compound, symmetry, functional, cell volume per atom [Å³ per atom], observed
tetragonal LiW₂O₆, P4₂/mnm, r2SCAN, 11.1, -
InF3, Pnma, r2SCAN, 11.4, InF3 (R-3c): volume 15.19 Å³/atom (diffraction)
tetragonal Cu₂AuVSe₄, P4̄2c, r2SCAN, 23.4, -
PtSnO4, Pnma, r2SCAN, 12.8, -
trigonal Nb₉Ge₂Sb, P3̄c1, r2SCAN, 17.5, -
tetragonal LiCu₂TaTe₄, P4̄2m, HSE06, 30.0, -
tetragonal Sr₂ScIrAsO₃, P4/nmm, r2SCAN, 16.3, -
GaNbO4, P21/c, r2SCAN, 10.9, GaNbO4 (C2): volume 12.59 Å³/atom (diffraction)
cubic Sr₂MnTiO₆, Fm3̄m, r2SCAN+U, 11.4, -
A7 Sb, -, rev-vdW-DF2, 31.3, "volume 29.99 Å³/atom (78 K, diffraction)"
AlSe, P63/mmc, HSE06+D3, 23.9, -
TeO2, Pa-3, r2SCAN, 13.1, TeO2 (P41212): volume 14.66 Å³/atom (diffraction)
trigonal Tl₂AgInSb₂Te₂Se₄, P3̄m1, r2SCAN, 28.3, -
tetragonal InGeTe₂, P4/mmm, PBEsol, 27.5, -
TbCuO3, Pnma, r2SCAN+U, 10.8, -
orthorhombic CrB, Cmcm, PBEsol, 8.1, volume 8.55 Å³/atom (diffraction)
cubic WN₂, Fd3̄m, HSE06, 25.4, WN2 (R-3m): volume 13.18 Å³/atom (diffraction)
rhombohedral MgTiF₆, R3̄, r2SCAN, 13.2, -
LiBeP, P63mc, r2SCAN+rVV10, 11.9, LiBeP (P4/nmm): volume 13.15 Å³/atom (diffraction)
orthorhombic PdSi₃P₄, Pmn2₁, r2SCAN, 18.2, -
tetragonal ordered TlIn₁.₅Ga₁.₅Te₇, I4̄, r2SCAN, 34.4, -
tetragonal K₂MgV₂O₇, P4̄2₁m, r2SCAN+U, 16.6, K2MgV2O7 (P42/mnm): volume 16.62 Å³/atom (diffraction)
rhombohedral ScHf₂ZrC₄, R3̄m, r2SCAN, 12.7, -
Sc2PdB3C3Bi, R3, r2SCAN, 14.0, -
monoclinic Ge₂Nb₄O₁₁S, Pc, r2SCANh, 13.4, -
hexagonal Zn₃BeAl₈O₁₆, P6₃mc, r2SCAN, 9.1, -
triclinic Lu₄Ti₃O₁₂, P1, r2SCAN, 11.8, -
monoclinic Ca₃Bi₂O₆, P2₁/c, r2SCAN, 17.1, -
monoclinic ZnGa₇, Pm, r2SCAN, 18.9, -
defect chalcopyrite CdAl2S4, I-4, r2SCAN, 22.7, volume 22.82 Å³/atom (diffraction)
hexagonal AgScO₂, P6₃/mmc, HSE06, 13.8, -
hexagonal ScSe, P6₃/mmc, PBEsol, 19.9, ScSe (Fm-3m): volume 20.09 Å³/atom (diffraction)